Calculations on 1T-Nb2CS2 [No. 164] with r2SCAN yield an intrinsic resistivity at 300 K of 91.0 micro-ohm cm.

With r2SCAN, we obtain for Sn2Se3 (tin selenide) [No. 164] an intrinsic resistivity at 300 K of 120.0 micro-ohm cm.

Calculations on Dy4Sb3 (dysprosium antimonide) [No. 220] with r2SCAN yield an intrinsic resistivity at 300 K of 120.0 micro-ohm cm.

With r2SCAN, we obtain for Zr2Sb (zirconium antimonide) [No. 139] an intrinsic resistivity at 300 K of 37.0 micro-ohm cm.

Calculations on intermetallic SrNiSn3 [No. 107] with PBEsol + SOC yield an intrinsic resistivity at 300 K of 21.0 micro-ohm cm.

Calculations on intermetallic Li2MgIn [No. 225] with r2SCAN yield an intrinsic resistivity at 300 K of 8.9 micro-ohm cm.

Calculations on intermetallic Ca3Pd2 [No. 148] with r2SCAN yield an intrinsic resistivity at 300 K of 20.0 micro-ohm cm.

With r2SCAN, we obtain for Ba2TaO4 (barium tantalum oxide) [No. 139] an intrinsic resistivity at 300 K of 34.0 micro-ohm cm.

With PBEsol + SOC, we obtain for Hf2N [P-3m1] an intrinsic resistivity at 300 K of 43.0 micro-ohm cm.

With r2SCAN, we obtain for Nb10Ge7 (niobium germanide) [No. 162] an intrinsic resistivity at 300 K of 86.0 micro-ohm cm.

Calculations on Sr2Pd2In [C2/c] with r2SCAN yield an intrinsic resistivity at 300 K of 27.0 micro-ohm cm.

With r2SCAN, we obtain for Ni4Y3B4C3 [No. 139] an intrinsic resistivity at 300 K of 34.0 micro-ohm cm.

Calculations on La3Ta2N6 (lanthanum tantalum nitride) [No. 139] with r2SCAN yield an intrinsic resistivity at 300 K of 51.0 micro-ohm cm.

Calculations on TiTe4 (titanium telluride) [No. 124] with r2SCAN yield an intrinsic resistivity at 300 K of 96.0 micro-ohm cm.

With r2SCAN, we obtain for intermetallic BaCuSn2 [No. 63] an intrinsic resistivity at 300 K of 32.0 micro-ohm cm.

Calculations on η-carbide Ni2Mo4C with r2SCAN yield an intrinsic resistivity at 300 K of 54.0 micro-ohm cm.

Calculations on intermetallic Y2Au3GaAl4 [No. 115] with PBEsol + SOC yield an intrinsic resistivity at 300 K of 21.0 micro-ohm cm.

With r2SCAN, we obtain for intermetallic Tm2NiSn6 [No. 65] an intrinsic resistivity at 300 K of 17.0 micro-ohm cm.

Calculations on A15 V3Sb [Pm-3n] with r2SCAN yield an intrinsic resistivity at 300 K of 130.0 micro-ohm cm.

With r2SCAN, we obtain for o-MAX AlMo2TiC2 an intrinsic resistivity at 300 K of 54.0 micro-ohm cm.

With r2SCAN, we obtain for intermetallic Ti5Ru4Rh [No. 123] an intrinsic resistivity at 300 K of 21.0 micro-ohm cm.

With r2SCAN, we obtain for D019 Ti3Ga [P63/mmc] an intrinsic resistivity at 300 K of 51.0 micro-ohm cm.

With PBEsol + SOC, we obtain for IrSb (iridium antimonide) [No. 194] an intrinsic resistivity at 300 K of 28.0 micro-ohm cm.

Calculations on epsilon-Ti2N with r2SCAN yield an intrinsic resistivity at 300 K of 23.0 micro-ohm cm.

Calculations on YRh3C (yttrium rhodium carbide) [No. 221] with r2SCAN yield an intrinsic resistivity at 300 K of 26.0 micro-ohm cm.

Experiment gives IrO2 (P42/mnm) a resistivity of 30 μΩ cm (295 K). Calculations on rutile-type IrO2 with PBEsol + SOC yield an intrinsic resistivity at 300 K of 12.0 micro-ohm cm.

Calculations on Y5SbP4 [R-3m] with PBEsol + SOC yield an intrinsic resistivity at 300 K of 33.0 micro-ohm cm.

With r2SCAN, we obtain for Y2Rh2CuSi3 (yttrium rhodium copper silicide) [No. 38] an intrinsic resistivity at 300 K of 24.0 micro-ohm cm.

Calculations on Mo5As4 (molybdenum arsenide) [No. 87] with r2SCAN yield an intrinsic resistivity at 300 K of 46.0 micro-ohm cm.

Calculations on intermetallic BaAu2 [No. 191] with PBEsol + SOC yield an intrinsic resistivity at 300 K of 20.0 micro-ohm cm.

Calculations on Heusler Cu2HfAl [Fm-3m] with r2SCAN yield an intrinsic resistivity at 300 K of 13.0 micro-ohm cm.

Experiment gives W (Pm-3n) a resistivity of 200 μΩ cm (β-W (A15), metastable phase stabilised by small amounts of oxygen). With r2SCAN, we obtain for β-W an intrinsic resistivity at 300 K of 13.0 micro-ohm cm.